DFT results

| crystal | symmetry | system | expt. | functional | remark | result |
|---|---|---|---|---|---|---|
| Ir2RhAl8 | Immm | - | - | DFT (PBEsol) | - | elastic Debye temperature θ_D 411.3 K |
| copper indium tin selenide (CuInSnSe4) | I-4, No. 82 | - | - | revTPSS | doubtful: it includes the strain energy of another functional's geometry | heat of formation -0.36 eV per atom |
| intermetallic TaAu2Cu | - | (110)-oriented slab, ca. 8 Å thick, outermost gold exchanged for silver | - | HSE06 hybrid DFT | - | theoretical band-gap energy 0.00 eV |
| barium vanadium sulfide (Ba2VS4) | P2_1/m, No. 11 | neutral point defect v_S (site 2 of 3), cell size N_atoms = 28 | - | r2SCAN meta-GGA | - | D(E) averaged from about 0.4 eV below to about 0.4 eV above E_F 0.286 states/eV per atom; spin polarisation in the vicinity of the Fermi level 99.54 %; net spin magnetisation per cell 6 Bohr magnetons; maximum site-projected spin moment 1.584 Bohr magnetons |
| TiRh4Zn2Ge | P4/mmm | neutral Zn vacancy (site 1 of 2), 32-atom cell | - | r2SCAN meta-GGA | - | average outward breathing displacement of the defect's nearest neighbours -0.024 Å; largest host-atom relaxation distance 0.064 Å |
| orthorhombic ZnSiN2 | Pna21 | - | - | HSE12 | - | theoretical widest band gap in the vicinity of the Fermi level 5.282 eV; theoretical HOMO-LUMO energy gap ΔE_HL 5.282 eV |
| lanthanum iron aluminum carbide (La2Fe2Al2C) | C2/m, No. 12 | point defect Lu_La, 1 of 8 replaced | - | HSE06 hybrid DFT | - | substitutional energy 0.02 eV |
| Sc4CuC2Sb | P-6m2, No. 187 | neutral point defect Sb_Cu, 32-atom supercell, referenced to the pure elements | - | r2SCAN+SOC | - | E_f -2.34 eV |
| ordered Ge0.5Si0.5O2 | I-4, No. 82 | point defect Ga_Ge, 1 of 5 replaced | - | r2SCAN meta-GGA | - | lattice constant a 4.970 Å; cell length c 7.560 Å; ⟨d_NN⟩ (dopant site, 4-fold coordination) 1.816 Å; atomic volume change ΔΩ/Ω_0 2.001 % |
| rubidium sodium ruthenium fluoride (Rb2NaRuF6) | Fm-3m, No. 225 | (110)-oriented surface, 6.0 Å thick | - | DFT (PBEsol) | - | E_vac − E_CBM 3.56 eV |
| alpha-Sn | - | point defect Al_Sn, with 3.12% aluminum | - | r2SCAN meta-GGA | doubtful | D(E) averaged from about 0.4 eV below to about 0.4 eV above E_F 0.141 states/eV per atom |
| Zr2TiPd2Ni2As4 | P1, No. 1 | point defect Se_As (7-fold site), 1 of 12 replaced | - | r2SCAN meta-GGA | - | lattice constant a 3.845 Å; b 6.460 Å; cell length c 7.379 Å; ⟨d_NN⟩ (dopant site, 7-fold coordination) 2.659 Å; atomic volume change ΔΩ/Ω_0 0.380 % |
| Ca2Pd3Pt3Al4 | Cmmm | - | - | vdW-DF2 | - | heat of formation -1.00 eV per atom |
| barium copper bismuth arsenide (BaCuBiAs) | P4/nmm, No. 129 | neutral point defect V_Ba, cell size N_atoms = 32 | - | r2SCAN meta-GGA | - | D(E) averaged from about 0.4 eV below to about 0.4 eV above E_F 0.540 states/eV per atom |
| copper aluminum oxide (CuAl2O4) | Fd-3m, No. 227 | - | - | AM05 | - | D(E) averaged from about 0.4 eV below to about 0.4 eV above E_F 0.516 states/eV per atom; spin polarisation in the vicinity of the Fermi level -57.70 %; maximum site-projected spin moment 0.611 Bohr magnetons |
| NaSrAs | F-43m | (110) surface, 7.6 Å film | - | rVV10 | doubtful: it includes the strain energy of another functional's geometry | specific surface energy 0.64 J m-2 |
| barium indium germanide (Ba3In2Ge2) | Immm, No. 71 | - | - | PET-MAD-S 1.6 (machine-learned potential) | - | lowest Γ-point phonon frequency excluding acoustic modes (imaginary reported as negative) 46.08 cm-1 |
| vanadium tin selenide (VSn2Se6) | R-3, No. 148 | - | - | r2SCAN meta-GGA | not the ground state; doubtful | D(E) averaged from about 0.2 eV below to about 0.2 eV above E_F 0.434 states/eV per atom |
| LaBS3(100) | P2_1/m, No. 11 | 5.0 Å thick | bulk LaBS3 (Pna21): band gap = 3.18 eV | HSE06 hybrid DFT | - | theoretical lowest direct bandgap 2.784 eV |
| intermetallic Ca2Ag4ZnGa3 | P-4m2, No. 115 | neutral point defect V_Ca, 30-atom supercell, referenced to the pure elements | - | DFT (PBEsol) | - | E_f 3.10 eV |
| intermetallic SrPd2InSn(100) | P4/nmm, No. 129 | 4.7 Å thick | - | HSE06 hybrid DFT | - | electron work function 3.10 eV |
| Ni2InTe | Pbcm | - | - | DFT (PBEsol) | - | elastic Debye temperature θ_D 299.3 K |
| intermetallic Ir3Zn(100) | I4/mmm, No. 139 | 3.8 Å thick | - | DFT (PBEsol) | - | specific surface energy 2.50 J m-2 |
| AgCu2Al4 | I4mm | (100) surface, 6.9 Å film | - | DFT (PBEsol) | doubtful: the cell's symmetry or starting geometry may have kept it from a lower structure | specific surface energy 1.28 J m-2 |
| intermetallic Sc4AgZn5 | P4/mmm, No. 123 | - | - | DFT (PBEsol) | without LO-TO splitting | maximum zone-center phonon frequency (no LO-TO splitting) 216 cm-1 |
| CGe3 | Pmmn, No. 59 | - | - | GFN1-xTB (tight binding) | - | compression modulus 98 GPa |
| titanium tungsten niobium oxide (TiW2NbO8) | Cmm2, No. 35 | - | - | r2SCAN meta-GGA | - | lattice constant a 6.749 Å; b 6.874 Å; cell length c 5.760 Å; ρ_calc 7.910 g/cm³; mean nearest-neighbour distance 1.953 Å; minimum atomic pair distance r_min 1.914 Å |
| intermetallic BaPdSn3 | - | (100)-oriented slab, ca. 10 Å thick, outermost palladium exchanged for nickel | - | DFT (PBEsol) | - | electron work function 3.74 eV |
| titanium aluminum nitride (Ti3AlN2) | P6_3/mmc, No. 194 | point defect Mo_Ti (6-fold site), 1 of 24 replaced | - | r2SCAN meta-GGA | - | D(E) averaged from about 0.4 eV below to about 0.4 eV above E_F 0.442 states/eV per atom |
| intermetallic Ta6Nb | - | (100)-oriented slab, thickness ≈ 10 Å, indexed as {210} in the underlying cubic cell, V substituted for the outermost Ta | - | HSE06 hybrid DFT | - | electron work function 4.20 eV |
| zincblende CuI(110) | - | 12.6 Å thick | bulk CuI (sphalerite, F-43m): band gap = 3.06 eV (298 K) | HSE06 hybrid DFT | - | theoretical band-gap energy 2.91 eV |
| Ag2GaAl4 | R-3m | - | - | DFT-LDA | - | D(E) averaged from about 0.4 eV below to about 0.4 eV above E_F 0.312 states/eV per atom |